Within PBE, the (110) surface of Ca3BN3 (space group P4/mmm, No. 123) (t_film = 5.1 Å) is found to have an ionization energy of 2.9 eV.
Within HSE06@PBE, a sheet of Sn2SSe3 (space group Cm) (2 layers) (remark: doubtful) is found to have an ionization energy of 6.4 eV.
Measurements on SiO2 (amorphous) find an ionisation energy of 9.4 eV. Within r2SCAN, the (110) surface of stishovite (SiO2) (space group P42/mnm) (11.9 Å film) is found to have an ionization energy of 8.3 eV.
Within LDA, a sheet of MoTeSe (space group C2/m) (1 layer) is found to have an ionization energy of 5.2 eV.
Within HSE03, the (010) surface of BiSb3S2Te4 (space group Cm, No. 8) (t_film = 4.2 Å) is found to have an ionization energy of 5.0 eV.
Within PBE, the (100) surface of InGaAsSb (space group Pmm2, No. 25) (t_film = 10.9 Å) is found to have an ionization energy of 4.6 eV.
The (11-20) surface of In3AsSb2 (space group P3m1) (4.5 Å film) was studied in LDA, where its ionization energy equals 5.0 eV.
Within PBEsol+D3, a sheet of CdCl2 (cadmium(II) chloride) (space group R-3m, No. 166) (3L) is found to have an ionization energy of 8.1 eV.
A sheet of MoSSe (space group P63mc, No. 186) (2L) was studied in PBE+D3(BJ) (remark: doubtful), where its ionization energy equals 5.8 eV.
Within r2SCAN, the (001) surface of orthorhombic barium chloride (space group Pnma, No. 62) (t_film = 14.0 Å) is found to have an ionization energy of 7.0 eV.
Within PBE, the (010) surface of orthorhombic lanthanum tantalate (t_film = 7.5 Å) is found to have an ionization energy of 6.3 eV.
A sheet of LiOH (space group P4/nmm) (4 layers) was studied in PBE+D3(BJ), where its ionization energy equals 4.9 eV.
A (11-20) film of GeTe (about 10 Å thick, with Sn for the outermost Ge) was studied in LDA, where its ionization energy equals 4.6 eV.
Within optB88-vdW, the (100) surface of Sc5InN6 (space group C2/m) (14.3 Å film) is found to have an ionization energy of 3.8 eV.
Within MS2, the (010) surface of Pb5SnSe6 (space group C2/m, No. 12) (t_film = 12.9 Å) is found to have an ionization energy of 4.3 eV.
Within PBE, the (11-20) surface of HgSnCO (space group R3m, No. 160) (t_film = 10.9 Å) is found to have an ionization energy of 5.3 eV.
Within HSE06, a (001) film of CdO (cadmium(II) oxide) (~12 Å thick, outermost Cd replaced by Sr) is found to have an ionization energy of 3.8 eV.
Within rVV10, a sheet of SnGeBi4S8 (space group C2/m, No. 12) (layer count 1) is found to have an ionization energy of 6.1 eV.
Within PBE+D3(BJ), the (11-20) surface of In2NP (space group P3m1, No. 156) (t_film = 3.8 Å) is found to have an ionization energy of 5.4 eV.
Within PBE, a sheet of TiCrBr3Cl3 (remark: doubtful) is found to have an ionization energy of 5.0 eV.
Within LDA, a sheet of 1T-hafnium disulphide (4L) is found to have an ionization energy of 6.2 eV.
Within RPBE, the (11-20) surface of GaAlNAs (space group P3m1) (7.1 Å film) is found to have an ionization energy of 4.9 eV.
Within r²SCAN+rVV10, a sheet of Pt2SSe3 (space group P2/m) (1 layer) is found to have an ionization energy of 5.0 eV.
Experimentally, the (110) surface of CdTe (F-43m) has an ionisation energy of 5.78 eV ((110) face). The (110) surface of zinc-blende CdTe (space group F-43m) (11.5 Å film) was studied in HSE06@PBE, where its ionization energy equals 5.6 eV.